First-principles data

Calculations on a nanosheet of ScTeCl with r2SCAN yield an electron affinity of 4.92 eV.

Calculations on tetragonal Sn2PbBaO6 (space group No. 123) with PBEsol yield a volume of 13.8 Å³/atom.

Calculations on AgCuHgI4 (space group P222) with PBE (remark: doubtful) yield an electron effective mass of 0.29 m_e.

Calculations on hexagonal TaMoS2Se2 (space group No. 187) (in the unit cell of MoReS2Se2) with r2SCAN+rVV10 yield a calculated band gap of 0.00 eV.

With PET-OMat-S (machine-learned potential), we obtain for orthorhombic FeCo (space group No. 65) an energy relative to the R-3m structure of -85.74 meV/atom.

Calculations on tetragonal tungsten (space group No. 139) with r2SCAN yield a density of states within about 0.4 eV of the Fermi level of 0.613 states/eV per atom and a highest zone-centre vibration of the computed cell of 231.4 cm⁻¹.

Calculations on CdI2-type nickel dioxide ((0001) in-plane biaxial strain of +1%, no out-of-plane cell relaxation) with PBE+D3(BJ) yield a mean distance to the nearest neighbour of 1.889 Å, a shortest distance from Ni to its first shell of neighbours of 1.889 Å and a longest distance from Ni to its first shell of neighbours of 1.889 Å.

With LDA, we obtain for tetragonal BiMgCaF (space group No. 129) a hole mass (harmonic mean over directions) of 0.367 m_e.

Calculations on monoclinic RuTaO4 (space group No. 14) with PBE yield a magnetic moment of 0.14 μB/atom.

With r2SCAN, we obtain for monoclinic ScBiN2 (space group No. 12) a hole mass (harmonic mean over directions) of 0.394 m_e.

Calculations on Ga2BN3 (space group R3) with GW (G0W0 from PBE) yield a calculated smallest direct gap of 3.969 eV.

Calculations on Co3NiSi4 (space group R3) (at 1.5 GPa) with LDA yield a volume of 10.3 Å³/atom.

With r2SCAN, we obtain for monoclinic MoNbGe2Si2 (space group No. 6) (-1.5% isotropic strain within the (001) plane) a density of states within about 0.4 eV of the Fermi level of 0.294 states/eV per atom, an energy relative to the unstrained cell of 8.292 meV/atom and a mean in-plane stress, positive in tension of -5.749 GPa.

With rev-vdW-DF2, we obtain for hexagonal Ir3LaSi2 (space group No. 191) (at 5 GPa) a density of states within about 0.2 eV of the Fermi level of 0.235 states/eV per atom.

With PBEsol, we obtain for hexagonal stannic oxide (space group No. 180) (in the unit cell of TiO2) a lowest optical phonon at the zone centre (negative if imaginary) of -155.4 cm⁻¹ and a mean electronic relative permittivity of 3.143. Experimentally, unstrained SnO2 (P42/mnm) has an electronic permittivity of 4.05 (average over crystal directions).

With optB88-vdW, we obtain for tetragonal niobium disilicide (space group No. 139) (in the unit cell of WSi2) a density of states within about 0.2 eV of the Fermi level of 0.334 states/eV per atom and a mean Fermi velocity of 6.616 10⁵ m/s.